DFT results

We ran optB88-vdW on TaMoS3Te (P3m1) and found that its average volume per atom is 21.0 Å^3/atom.
We ran PET-OMAD-S (machine-learned potential) on Au3Cu3Bi2 (No. 38) and found that its average volume per atom is 18.2 Å^3/atom.
When K2TaCl6 (No. 225) is calculated with PET-OMat-S (machine-learned potential), the average volume per atom is 28.8 Å^3/atom. As measured, it has a volume of 27.72 Å³/atom (293 K, diffraction).
We ran PBEsol on Bi3As5 (No. 160) (at 3 GPa) and found that its average volume per atom is 24.8 Å^3/atom.